formula, symmetry, theory, remark, mean atomic volume [Å3/atom], measured
Ru₄CeP₁₂, Im3̄, revPBE, -, 15.7, -
Na2Ga2GeS6, Fdd2, MS2, -, 23.7, "volume = 23.31 Å³/atom (293 K, diffraction)"
BeLi₂F₄, R3̄, revPBE, -, 11.8, volume = 10.82 Å³/atom (diffraction)
orthorhombic perovskite PbSrO₃, -, PBE, -, 15.3, volume = 14.54 Å³/atom (diffraction)
alpha-CdSO₄, Pmn2₁, "PET-MAD (a learned potential that was trained on r²SCAN), at its own relaxed structure and not DFT's", -, 12.3, volume = 12.12 Å³/atom (diffraction)
chalcopyrite GaAgSe₂, -, revTPSS, -, 24.9, volume = 24.42 Å³/atom (diffraction)
Zn2PN3, Cmc21, SCAN, -, 10.4, -
WB₄, P6₃/mmc, LDA, -, 8.0, -
tetragonal VEuO₄, I4₁/amd, r²SCAN+D3, -, 13.8, -
Bi₃CsSe₅, Pnma, rVV10, -, 33.5, "volume = 32.86 Å³/atom (293 K, diffraction)"
thenardite-type Cd₂SiO₄, -, revPBE, -, 13.4, -
Rh₃Ti, Pm3̄m, B3LYP, -, 14.3, volume = 13.96 Å³/atom (diffraction)
fluorite CdF₂, Fm3̄m, BEEF-vdW, -, 14.0, volume = 13.03 Å³/atom (diffraction)
Tm₂S₃, Ia3̄, revPBE, -, 25.3, volume = 24.35 Å³/atom (diffraction)
KBO₂, R3̄c, r²SCAN+D3, -, 13.8, volume = 14.37 Å³/atom (diffraction)
hauerite (MnS2), Pa-3, rVV10, -, 14.6, volume = 18.76 Å³/atom (diffraction)
RbC₈, Fddd, r2SCAN, -, 13.3, -
delafossite GaCuO₂, -, HSEsol, -, 10.7, volume = 11.32 Å³/atom (diffraction)
Fe₂B₂O₅, P1̄, vdW-DF-cx, -, 9.5, -
AlB2-type YB₂, P6/mmm, r²SCAN+D3, -, 12.0, volume = 12.12 Å³/atom (diffraction)
TiFe, Pm-3m, LDA, -, 12.0, volume = 13.18 Å³/atom (diffraction)
InHg₇S₆Cl₅, P1̄, B3LYP, it relaxed far from the starting structure, 29.8, "volume = 25.02 Å³/atom (293 K, diffraction)"
K₂B₄O₇, P1̄, SCAN, -, 11.8, volume = 11.92 Å³/atom (diffraction)
rock-salt YSb, -, optB86b-vdW, -, 29.1, volume = 29.28 Å³/atom (diffraction)